SnTi2Ba3O9 (P-3m1) was studied in r2SCAN0, where its calculated widest gap near the Fermi level equals 5.085 eV and its calculated gap between filled and empty levels equals 5.085 eV.
Pb7S4Se3 (Cm) was studied in HSE06, where its calculated widest gap near the Fermi level equals 0.834 eV and its calculated gap between filled and empty levels equals 0.834 eV.
Within PBEsol, a W dopant on a Li site (site 2 of 2) in hexagonal LiO (1 in every 16 substituted) (remark: doubtful: the moment doesn't fit the electron count, so bands are partly filled on this k-mesh) is found to have a calculated widest gap near the Fermi level of 1.846 eV and a calculated gap between filled and empty levels of 0.000 eV. When undoped LiO (P63/mmc) is measured, the optical gap is 3.0 eV (powder, 295 K, UV/Vis diffuse reflectance).
Within evGW0@r2SCAN, Cl substituting for Br (site 1 of 3) in K2TeBr6 (P21/c) (4.17% Cl) is found to have a calculated widest gap near the Fermi level of 4.282 eV and a calculated gap between filled and empty levels of 4.282 eV. When undoped K2TeBr6 (P21/c) is measured, the optical gap is 2.17 eV (optical).
tetragonal SrTiO3 (I4/mcm) was studied in PBE0, where its calculated widest gap near the Fermi level equals 4.133 eV and its calculated gap between filled and empty levels equals 4.133 eV. Measurements on it find a band gap of 3.26 eV (perovskite, single crystal, 3 K, optical absorption).
Within BEEF-vdW, a neutral Li vacancy (site 1 of 4) in CuLi4Cl5 (R3m) (simulation box of 40 atoms) (remark: doubtful: the moment doesn't fit the electron count, so bands are partly filled on this k-mesh) is found to have a calculated widest gap near the Fermi level of 2.674 eV and a calculated gap between filled and empty levels of 0.000 eV.
Within HSE06, ordered Cd0.6Hg0.2Zn0.2S (P1) is found to have a calculated widest gap near the Fermi level of 1.774 eV and a calculated gap between filled and empty levels of 1.774 eV.
The neutral F self-interstitial in Mn2SrF6 (P-31m) (simulation box of 27 atoms) was studied in RS-DDH (remark: doubtful: the k-mesh, or the interpolation on it, may be too coarse), where its calculated widest gap near the Fermi level equals 4.986 eV and its calculated gap between filled and empty levels equals 1.604 eV.
Within PBEsol, Ge substituting for N (6-fold site) in wurtsalt ZnZrN2 (P3m1) (1 in 18) (remark: doubtful) is found to have a calculated widest gap near the Fermi level of 0.763 eV.
Within HSE06, a neutral Ca vacancy in CaBaSbBr (R-3m) (simulation box of 32 atoms) is found to have a calculated widest gap near the Fermi level of 1.637 eV, a calculated gap between filled and empty levels of 0.245 eV, a net spin moment of the cell of 2 μB and a largest spin moment on one atom of 0.329 μB.
A S dopant on an O site (site 2 of 2) in MgCa2O3 (Immm) (1 in every 15 substituted) was studied in HSEsol, where its calculated widest gap near the Fermi level equals 5.082 eV and its calculated gap between filled and empty levels equals 5.082 eV.
SiO2 (P1) was studied in BLYP, where its calculated widest gap near the Fermi level equals 6.182 eV and its calculated gap between filled and empty levels equals 6.182 eV. Experiment gives SiO2 (phase not stated) a band gap of 9.0 eV (indirect).